Cd2STe (P3m1), uniaxial [11-20] strain of +1%; PBE+D3 (remark: doubtful: so small a gap may close between the k-points); theoretical electronic band gap: 0.02 eV
Hf2N (P42/mnm), (001) in-plane biaxial strain of +1.2%; AM05; theoretical electronic band gap: 0.00 eV
Mo3W (P2/m), +4.5% strain along the [100] axis, no transverse cell relaxation; GGA-PBEsol; mean nearest-neighbour (NN) spacing: 2.724 Å; shortest Mo–neighbor distance in the first coordination shell: 2.722 Å; longest Mo bond length in the first coordination shell: 2.835 Å
WHfO4 (Pc), +4.5% [001]/[010] shear strain; r²SCAN (remark: doubtful: the average over energy may be far from the value at the Fermi level itself, and can even change the other way); near-Fermi-level density of states (DOS, window half-width ≈ 0.4 eV): 0.326 states/eV per atom
cubic perovskite HfPbO3, initialized in Pm-3m symmetry; r²SCAN (remark: doubtful: it includes the strain energy of another functional's geometry); E_form: -2.71 eV per atom
Ti3ZrSi4 (Pmm2); r²SCAN (remark: doubtful: it includes the strain energy of another functional's geometry); E_form: -0.50 eV per atom
SnCdTi4C2 (P-6m2); SevenNet-l3i5 (machine-learned potential); lowest Γ-point phonon frequency excluding acoustic modes (imaginary reported as negative): 52.19 cm^-1
AlIrPt (P3m1), using the PtCuAl cell parameters; GGA-PBE; ab-plane ρ × λ: 7.568 10⁻¹⁶ Ω m²; ρλ along the c-axis: 37.53 10⁻¹⁶ Ω m²
Au (Fm-3m); GGA-PBE; bulk modulus B_0: 141 GPa [expt.: bulk modulus 180 GPa (fcc)]
monoclinic WO3 (P21/c); GGA-PBE; directional harmonic mean hole mass ⟨1/m_h*⟩⁻¹: 1.822 m0
La2FeAlO6 (P4/mmm); r²SCAN (remark: doubtful); maximum local spin moment: 3.921 Bohr magnetons
In2Au2SeS3 (C2); r²SCAN; m_e*: 0.51 m0
Al2Ni (Immm), +1.2% [010]/[001] shear strain; PET-MAD-S 1.6 (machine-learned potential) (remark: doubtful: it relaxed to a cell whose proportions differ from the given one's by over 8%); elastic strain energy: 0.521 meV/atom; τ: 1.018 GPa
SnSi3O8 (P2/m), +1.5% strain along the [001] axis, no transverse cell relaxation; PET-OMAD-S (machine-learned potential); elastic strain energy: 2.343 meV/atom; uniaxial stress (tension positive): 5.538 GPa
hexagonal CsMgCl3 (P63/mmc), -0.5% biaxial strain in the (0001) plane; GGA-PBEsol; theoretical electronic band gap: 4.97 eV [expt.: unstrained CsMgCl3 (P63/mmc): band gap 8.5 eV]
In3PAsSb (Cm), (001) in-plane biaxial strain of -2.4%; GGA-PBE; theoretical electronic band gap: 0.00 eV
Sr4RhSbO8 (C2/m); GGA-PBEsol; shortest Sb–neighbor distance in the first coordination shell: 1.973 Å; longest Sb bond length in the first coordination shell: 2.001 Å
ZnCd2MgTe4 (Pm); GGA-PBEsol; V/N: 32.4 Å³ per atom
AlGaInScO6 (R3), (0001) biaxial strain, ε_∥ = +3%, ε_⊥ = 0; GGA-PBEsol; avg. in-plane stress (+ = tension): 13.31 GPa
Mo3WS3Se5 (P3m1), (0001) in-plane biaxial strain of +1.6%; GFN1-xTB (tight binding); directional harmonic mean hole mass ⟨1/m_h*⟩⁻¹: 1.173 m0; elastic strain energy: 5.191 meV/atom; avg. in-plane stress (+ = tension): 2.680 GPa
Nb3Ta3C2As4 (P-3m1); GGA-PBEsol; V/N: 15.1 Å³ per atom
CuAu-ordered GaInP2 (P-4m2); DFT-LDA; theoretical electronic band gap: 0.85 eV [expt.: GaInP2 (phase not stated): band gap 1.83 eV (p-type)]
InSc2N3 (Immm); PET-MAD-S 1.6 (machine-learned potential); lowest Γ-point phonon frequency excluding acoustic modes (imaginary reported as negative): 149.0 cm^-1
Pb3NSb (Pm-3m); GGA-PBEsol (remark: without LO-TO splitting); highest Γ-point phonon frequency: 75 cm^-1
AlPd2Si2 (P-3m1), using the Co2AlSi2 cell parameters; GGA-PBE; near-Fermi-level density of states (DOS, window half-width ≈ 0.2 eV): 0.243 states/eV per atom
NbScLi4N4 (P2/m); SCAN; theoretical electronic band gap: 1.22 eV
SnSi4C5 (P3m1), -3% uniaxial strain along [1-100]; HSE; theoretical minimum direct band gap: 3.079 eV
TiZrN2 (P4/mmm); DFT-LDA; near-Fermi-level density of states (DOS, window half-width ≈ 0.2 eV): 0.392 states/eV per atom; ⟨v_F⟩: 7.708 10⁵ m/s; modulus of rigidity (Hill average): 180.2 GPa; Young's modulus E in the Hill approximation: 447.1 GPa; elastic constant C11: 521.2 GPa; elastic constant C12: 225.5 GPa
cubic PbCsBr3 (Pm-3m); r²SCAN (remark: doubtful: it includes the strain energy of another functional's geometry); E_form: -1.59 eV per atom
Sn3Ag11NiSb (Pm), (100) in-plane biaxial strain of -2%; GGA-PBEsol; V/N: 17.6 Å³ per atom
GaN, sheet; DFT-LDA; theoretical minimum direct band gap: 2.496 eV
MgO, 2D sheet; GGA-PBE; EA: 1.28 eV